Simulation summary

We ran HSE06 on Fr2BrCl7 (I4/mmm) and found that its calculated minimum vertical gap between the valence and conduction bands is 2.90 eV, its calculated band-gap energy (incl. SOC) is 2.84 eV and its calculated minimum vertical band gap in the presence of SOC is 2.84 eV.
When C4H8N10O6 (#14) is calculated with r2SCAN+rVV10, the calculated minimum vertical gap between the valence and conduction bands is 3.27 eV.
We ran HSE06 on AmRa2NaO6 (#225) and found that its calculated minimum vertical gap between the valence and conduction bands is 3.71 eV, its calculated band-gap energy (incl. SOC) is 3.29 eV and its calculated minimum vertical band gap in the presence of SOC is 3.33 eV.
We ran HSE06 on ZrCs2Se3 (#63) and found that its calculated minimum vertical gap between the valence and conduction bands is 2.14 eV and its calculated band-gap energy (incl. SOC) is 2.12 eV.
We ran HSE06 on silver(II) sulfate (AgSO4) (#62) and found that its calculated minimum vertical gap between the valence and conduction bands is 1.81 eV.
When TmHo2Tl3Se6 (#12) is calculated with HSE06 (remark: 4f levels left out), the calculated minimum vertical gap between the valence and conduction bands is 2.16 eV, the calculated band-gap energy (incl. SOC) is 1.51 eV and the calculated minimum vertical band gap in the presence of SOC is 1.92 eV.
We ran HSE06 on Na3TmBi2S6 (C2/m) (remark: 4f levels left out) and found that its calculated minimum vertical gap between the valence and conduction bands is 2.92 eV.
We ran r2SCAN+rVV10 on AgRb5O2S (#123) and found that its calculated minimum vertical gap between the valence and conduction bands is 1.62 eV.
We ran r2SCAN on Cs3ReF8 (P63mc) and found that its calculated minimum vertical gap between the valence and conduction bands is 2.62 eV and its calculated band-gap energy (incl. SOC) is 2.01 eV.
When K2GeSeS2 (#12) is calculated with HSE06, the calculated minimum vertical gap between the valence and conduction bands is 3.05 eV and the calculated band-gap energy (incl. SOC) is 2.80 eV.
We ran HSE06 on CsPdPaSe3 (P21/m) and found that its calculated minimum vertical gap between the valence and conduction bands is 0.27 eV.
In experiments on ZrNCl (R-3m), the smallest direct gap is 3.4 eV (at an unstated temperature, by optical absorption) and the band gap is 3.0 eV. When alpha-zirconium nitride chloride is calculated with HSE06, the calculated minimum vertical gap between the valence and conduction bands is 2.91 eV and the calculated band-gap energy (incl. SOC) is 2.91 eV.